Calculated properties

## Ti3HfO8 (No. 10), (001) biaxial strain, ε = -0.5%
GGA-PBEsol results
remark: doubtful
average electron effective mass: 0.86 mₑ

## SnZrMg4Si2N8 (No. 1)
revTPSS results
average electron effective mass: 0.32 mₑ

## cotunnite-type CaH2 (No. 62), (010) biaxial strain, ε = -2.4%
WC results
remark: doubtful: the result may have an error that comes from the set-up or the analysis
average electron effective mass: 0.71 mₑ

## Li8SnO6 (R-3)
GGA-PBE results
average electron effective mass: 0.60 mₑ

## AlSr3As3 (No. 64)
r²SCAN results
average electron effective mass: 0.55 mₑ

## PtZrS2Se2 (No. 6)
PBE+D3(BJ) results
average electron effective mass: 0.51 mₑ

## SnHfGe2O8 (No. 35), (010) biaxial strain, ε = +1.2%
mBJ results
average electron effective mass: 0.34 mₑ

## rock-salt CaSe (Fm-3m), at 0.5 GPa
PW91 results
average electron effective mass: 0.40 mₑ

## Al2YLuO6 (No. 155)
GGA-PBE results
average electron effective mass: 0.63 mₑ

## Na6SiWO8 (No. 3)
GGA-PBEsol results
average electron effective mass: 3.39 mₑ

## ZrHfS4, 2D sheet, +0.8% uniaxial strain along the shortest lattice vector
GGA-PBEsol results
remark: doubtful
average electron effective mass: 0.39 mₑ

## HfSc6MgO12 (No. 5)
GGA-PBE results
average electron effective mass: 0.78 mₑ

## Mg3HgS3Te (No. 8)
PBE+D3 results
average electron effective mass: 0.17 mₑ

## andalusite (Al2SiO5), (001) biaxial strain, ε = -2.25%
GGA-PBE results
average electron effective mass: 0.44 mₑ

## Mo4Se7Te (No. 6), biaxially strained by +4.5% in the (001) plane, cell otherwise fixed
r2SCAN+rVV10 results
average electron effective mass: 0.65 mₑ

## GeSiO4 (No. 14), uniaxial strain ∥ [010]: +0.5%
PW91 results
remark: doubtful: the differences between the cells may be largely numerical noise or rounding
average electron effective mass: 0.36 mₑ

## Al3Ga3NAs5 (No. 25)
GGA-PBE results
remark: doubtful
average electron effective mass: 0.20 mₑ

## matlockite-type BiOI
r2SCAN+D3(BJ) results
average electron effective mass: 0.30 mₑ

## Li2TaPO6 (R-3)
GGA-PBE results
average electron effective mass: 1.16 mₑ

## α-quartz SiO2, (0001) biaxial strain, ε = -0.5%
PBE+D3(BJ) results
average electron effective mass: 0.49 mₑ
measured: SiO2 (amorphous): electron mass 0.5 m_e (film, tunnelling effective mass, thermally grown thin oxide, Fowler-Nordheim tunnelling)

## TiSiO4 (No. 4)
GGA-PBE results
remark: doubtful
average electron effective mass: 2.84 mₑ

## AlZnScO4 (No. 160)
GGA-PBE results
average electron effective mass: 0.40 mₑ

## Zn3InGaO6 (R3m)
r²SCAN results
average electron effective mass: 0.18 mₑ
measured: Zn3InGaO6 (R-3m): electron mass 0.2 m_e (Seebeck coefficient against carrier density)

## PbAg2O2 (No. 15), uniaxially strained by -3% along [100], zero transverse strain
WC results
average electron effective mass: 0.42 mₑ